We ran DFT-LDA on ceria (CeO2) and found that its second-order elastic constant C33 is 377 GPa, its second-order elastic constant C44 is 67.7 GPa and its second-order elastic constant C66 is 67.7 GPa. When CeO2 (Fm-3m) is measured, the C44 is 60 GPa (Brillouin scattering).
We ran DFT-LDA on monoclinic Mg7Si4O16H2 [#5] and found that its a-axis lattice constant is 10.080 Å, its unit-cell parameter b is 11.483 Å, its lattice parameter c is 5.614 Å and its β is 126.57 degrees.
When tetragonal CuBaTeF [#129] is calculated with B3LYP, the V/N is 25 Å3/atom.
We ran optB88-vdW on karelianite (V2O3) (remark: in its own antiferromagnetic order) and found that its net spin moment is 0.0 μ_B/atom.
We ran HSE on chalcopyrite ZnSnAs2 [I-42d] (on the r2SCAN+rVV10 structure) and found that its calculated Eg^dir is 0.76 eV. When it is measured, the band gap is 0.73 eV (chalcopyrite, 300 K).
When spinel Cr2ZnS4 [#227] is calculated with HSE, the calculated Eg^dir is 1.82 eV.
We ran r2SCAN, corrected for spin-orbit coupling on wulfenite (PbMoO4) [I41/a] and found that its calculated Eg^dir is 3.00 eV.
We ran optB86b-vdW on CaTiSiO5 [C2/c] and found that its calculated Eg^dir is 3.13 eV.
We ran r2SCAN+D3 on orthorhombic GaCd2AgS4 [#31] and found that its a-axis lattice constant is 8.129 Å, its unit-cell parameter b is 6.887 Å and its lattice parameter c is 6.599 Å. In the lab, it shows a = 8.139, b = 6.939, c = 6.601 Å (on the paper's own axes).
When CsCl-type AlRu is calculated with SCAN, the isotropic shear modulus is 125 GPa, the orientation-averaged Young's modulus is 319 GPa, the orientation-averaged Poisson's ratio is 0.274, the second-order elastic constant C11 is 378 GPa, the second-order elastic constant C12 is 164 GPa and the second-order elastic constant C13 is 164 GPa. When it is measured, the shear modulus is 106 GPa (polycrystal, experimental column of Table 8), the Young's modulus is 271 GPa (polycrystal, experimental column of Table 8) and the Poisson's ratio is 0.28 (polycrystal, experimental column of Table 8).
When Cu3Mg(OH)6Cl2 [P-3m1] is calculated with vdW-DF-cx, the spin moment per Cu atom is 0.63 μ_B.
When monoclinic Bi4O9B2 [#14] is calculated with r2SCAN+rVV10, corrected for spin-orbit coupling, the calculated band gap Eg is 2.8 eV. In the lab, it shows a band gap of 3.02 eV.